DFT results

When BaMgSTe in #160 is calculated with SevenNet-l3i5+D3(BJ) (machine-learned potential), the lowest zone-center optical phonon frequency (negative if imaginary) is 74.28 cm^-1.
We ran DFT (PBEsol) on FeCoAs2 in Pmn21 (+2.4% biaxial strain in the (001) plane, other dimensions held) and found that its mean in-plane stress (negative in compression) is 9.707 GPa.
We ran DFT (PBEsol) on RhCo7 in C2/m (-1% uniaxial strain along [001]) and found that its cell length a is 8.623 Å, its lattice constant b is 5.005 Å, its c is 4.260 Å, its density is 9.853 g/cm3, its average nearest-neighbor distance is 2.444 Å and its minimum first-shell distance around Co is 2.412 Å.
We ran SevenNet-l3i5 (machine-learned potential) on ordered HfGe0.5Si0.5O4 in #47 (remark: without LO-TO splitting) and found that its highest phonon wavenumber at q = 0 (without LO–TO splitting) is 798 cm^-1.
When ordered Cd0.75Hg0.25S0.5Se0.5 in #25 is calculated with DFT (PBE), the V/N is 28.1 Å³/atom.
We ran PET-OMat-S (machine-learned potential) on NbTiSi2 in #47 and found that its V/N is 15.4 Å³/atom.
We ran DFT (PBEsol) on CdVBiO6 in P-1 (on the lattice of CdTaVO6) and found that its average nearest-neighbor distance is 1.872 Å and its mean bond length between the Bi site and its 6 nearest neighbours is 2.106 Å.
When ordered Zr0.5Ti0.5Si in #31 (uniaxial strain ε = +1.5% along [100]) is calculated with DFT (LDA), the DOS near E_F (about ±0.2 eV) is 0.307 states/eV per atom.
When Zr4Cr2C3N3 in #99 ((100)-layered antiferromagnetic order) is calculated with DFT (LDA) (remark: doubtful: the run may have ended in a false, metastable or unconverged electronic or spin state), the DOS near E_F (about ±0.4 eV) is 0.745 states/eV per atom and the highest spin moment of any atom is 0.000 μ_B.
When RuTi in #221 (in the RuAl lattice) is calculated with DFT (r2SCAN), the DOS near E_F (about ±0.2 eV) is 0.230 states/eV per atom and the average v_F is 8.111 10⁵ m/s.
We ran hybrid DFT (HSE06) on GeSi2 in #15 (-3.6% biaxial strain parallel to (001)) and found that its calculated minimum direct energy gap is 1.596 eV.
We ran DFT (PBE) on Ta2Nb3N5 in P-6m2 (+1.2% biaxial strain in the (0001) plane) (remark: doubtful) and found that its DOS near E_F (about ±0.2 eV) is 0.088 states/eV per atom.
When zinc-blende Si0.5Ge0.5 (at a pressure of 3 GPa) is calculated with GFN1-xTB (tight binding), the V/N is 22.3 Å³/atom.
When CaF2-type cobalt disilicide is calculated with DFT (r2SCAN), the V/N is 12.5 Å³/atom. In the lab, it shows a volume of 12.87 Å³/atom (diffraction).
When Ga2Al2BP5 in R3m (-4.5% uniaxial strain along [11-20]) is calculated with DFT (PBE), the hole conductivity effective mass (directional harmonic mean) is 0.294 m_e, the strain energy per atom is 17.10 meV/atom and the σ_uniaxial (tensile > 0) is -6.527 GPa.
When Ruddlesden-Popper distrontium titanate (-1.5% biaxial strain parallel to (100)) is calculated with rigid-ion Morse (force field) (remark: without LO-TO splitting), the highest phonon wavenumber at q = 0 (without LO–TO splitting) is 726 cm^-1. As measured, unstrained Sr2TiO4 (I4/mmm) has a highest zone-centre phonon of 578 cm⁻¹ (powder, Raman).
We ran DFT (PBEsol) on LuScTaNbO8 in #3 (+4.5% biaxial strain parallel to (010)) and found that its largest Lu–ligand distance in the first coordination shell is 2.283 Å and its strain along the (010) plane normal is -3.871 %.
We ran SCAN on In2AlP2Sb in #44 and found that its calculated minimum direct energy gap is 0.580 eV.
When HfZrC2 in R-3m is calculated with DFT (PBEsol), the V/N is 12.5 Å³/atom.
When Li13Ge5 in P-3m1 is calculated with DFT (LDA), the V/N is 14.1 Å³/atom.
When TiMoSSe3 in #156 (-3% biaxial strain parallel to (0001)) is calculated with PBE+D3(BJ), the DOS near E_F (about ±0.4 eV) is 0.342 states/eV per atom, the strain energy per atom is 22.90 meV/atom and the mean in-plane stress (negative in compression) is -6.049 GPa.
We ran PET-OMAD-S (machine-learned potential) on ordered ZnS0.6Se0.4 in #119 and found that its ΔH_f is -0.76 eV/atom.
We ran MACE-MPA-0 (machine-learned potential) on ordered Ba0.5Sr0.5TiSe3 in #123 and found that its V/N is 25.5 Å³/atom.
We ran DFT (r2SCAN) on Ba2TiTaO6 in #123 (-2% biaxial strain parallel to (001)) and found that its calculated bandgap energy is 0.00 eV.
When SnPbSe2 in R-3m (-3.6% biaxial strain in the (10-10) plane, other dimensions held) is calculated with DFT (PBE), the strain energy per atom is 29.20 meV/atom and the mean in-plane stress (negative in compression) is -4.903 GPa.
We ran DFT (PBEsol) on ordered Na0.5Li0.5CuO in #71 and found that its ΔH_f is -1.04 eV/atom.
When ZrN (zirconium(III) nitride) in #194 is calculated with optB88-vdW, the V/N is 12.2 Å³/atom. When ZrN (Fm-3m) is measured, the volume is 11.99 Å³/atom (diffraction).
When Pb2FeNbO6 in #123 is calculated with DFT (PBEsol) (remark: doubtful), the V/N is 12.4 Å³/atom.
We ran DFT (PBE) on ordered Sr0.5Ca0.5TaO3 in #121 and found that its V/N is 13.1 Å³/atom.
We ran SevenNet-l3i5 (machine-learned potential) on CoNiCu in Imm2 (+2.4% shear strain between [010] and [100]) and found that its strain energy per atom is 2.708 meV/atom and its shearing stress (τ) is 3.311 GPa.
When Al3B5N8 in #38 (at a pressure of 6 GPa) is calculated with rev-vdW-DF2, the V/N is 9.6 Å³/atom.
We ran AM05 on Mg2Pb (dimagnesium plumbide) in #225 (in the Mg2Sn lattice) and found that its polycrystalline longitudinal elastic wave velocity v_l is 3.898 km/s, its S-wave velocity of the polycrystalline material is 2.202 km/s and its Debye characteristic temperature from elastic data is 246.5 K. As measured, unstrained Mg2Pb (Fm-3m) has a Debye temperature of 275 K (from elastic constants, from measured elastic constants).